Calculated properties

Crystal  Space group  System  Method  Remark  Highest zone-center phonon [cm⁻¹]  experiment
MgZnO2  P-6m2  -1% biaxial strain in the (0001) plane  DFT (PBEsol)  without LO-TO splitting  535  -
tiemannite (mercury(II) selenide)  -  8 GPa  DFT (PBEsol)  without LO-TO splitting  162  HgSe (F-43m) at ambient pressure: highest zone-centre phonon = 133 cm⁻¹ (90 K, Raman scattering)
A15 Ta3Si  Pm-3n  -  DFT (PBEsol)  without LO-TO splitting  264  -
Mg2GeO4  Fd-3m  +0.75% biaxial strain in the (001) plane  DFT (PBEsol)  without LO-TO splitting  734  unstrained Mg2GeO4 (Fd-3m): highest zone-centre phonon = 777 cm⁻¹ (powder, Raman)